Crystal, Symmetry, System, experiment, Method, Remark, Highest zone-center phonon [cm-1]
InCuSe2, No. 166, -, InCuSe2 (I-42d): highest zone-centre phonon 212 cm⁻¹ (unpolarised far-infrared reflectivity), HSE06, without LO-TO splitting, 305
InAl3P4, No. 115, at 2 GPa, -, r²SCAN, without LO-TO splitting, 472
Li2Mg2SbP, No. 99, -, -, PBEsol+D3, without LO-TO splitting, 399
Hf3CB2, No. 139, -, -, GGA-PBEsol, without LO-TO splitting, 570
ZrW2S5Se, Cm, at 3 GPa, -, rVV10, without LO-TO splitting, 413
Y2LuAlO, No. 123, at 15 GPa, -, MACE-MPA-0 (machine-learned potential), without LO-TO splitting, 486
Ga3AlN2P2, No. 160, -, -, GGA-PBEsol, without LO-TO splitting, 668
Cd3ZnSe4, No. 121, -, -, LDA, without LO-TO splitting, 219
Mg2LaZn2, No. 139, -2% biaxial strain in the (110) plane, -, HSE06, without LO-TO splitting, 279
Ag2ZnSiO4, No. 7, "+3% biaxial strain in the (001) plane, other dimensions held", -, GGA-PBEsol, without LO-TO splitting, 857
Mg2PbGePAs3, No. 1, on the lattice of Mg2SnPbPAs3, -, PET-OMAD-S (machine-learned potential), without LO-TO splitting, 321
TaV2C2, No. 71, -, -, GGA-PBEsol, without LO-TO splitting, 727